Simulation summary

| compound | symmetry | theory | remark | result | measured |
|---|---|---|---|---|---|
| LaSb₂B₂N | I4/mmm, no. 139 | PBEsol | - | theoretical band-gap energy 0.00 eV | - |
| rock-salt BaO | - | PET-OMAD-S (machine-learned potential) | without LO-TO splitting | maximum zone-center phonon frequency (no LO-TO splitting) 85 cm⁻¹ | highest zone-centre phonon = 146 cm⁻¹ (infrared TO mode) |
| Cs₂PbZn₂S₄ | C2/m, no. 12 | BLYP | - | hole effective mass (harmonic mean over directions) 1.206 m_0 | - |
| ScSn₂TaO₆ | Amm2, no. 38 | rev-vdW-DF2 | doubtful: it includes the strain energy of another functional's geometry | E_form -2.53 eV per atom | - |